Simulation summary

MVS run on AuAgIn (space group I4mm), (110) surface, 10.1 Å film (remark: doubtful) finished: WF = 4.37 eV
r2SCAN meta-GGA run on rhombohedral Ba2BiTaO6, Sb atom occupying a Bi lattice site, on 1 of 4 sublattice sites finished: a = 6.116 Å, lattice parameter c = 14.65 Å, avg. dopant–NN distance (6 neighbors) = 2.335 Å, atomic volume change ΔΩ/Ω_0 = 0.141 %
rVV10 run on orthorhombic TaMoS3Se (space group #26), two-dimensional (2D) nanosheet, 1 ML finished: cleavage energy = 0.46 J/m2
HSE06 hybrid DFT run on (010) triclinic CuNbO3 surface (space group #2), 18.0 Å slab finished: calculated bandgap = 2.21 eV; vs measured: bulk CuNbO3 (C2/m): optical gap = 2.0 eV (at an unstated temperature)
HSE06 hybrid DFT run on monazite-type calcium selenate finished: a = 6.748 Å, b lattice parameter = 7.139 Å, lattice parameter c = 8.340 Å, conventional-cell β = 127.2 degrees; vs measured: b = 7.086 Å (single crystal, single-crystal X-ray diffraction, on the paper's own axes)
optB88-vdW run on (010) orthorhombic strontium trisulfide surface (space group #41), 12.1 Å slab (remark: doubtful: it includes the strain energy of another functional's geometry) finished: surface formation energy = 0.47 J/m2
GGA-PBEsol run on (110) tetragonal Fe5Co4Pd surface (space group #83), 9.0 Å slab finished: surface formation energy = 2.81 J/m2
vdW-DF3-opt2 run on tetragonal ZnInGa (space group #129) finished: mean density of states in a window of roughly ±0.4 eV centred on E_F = 0.409 states/eV per atom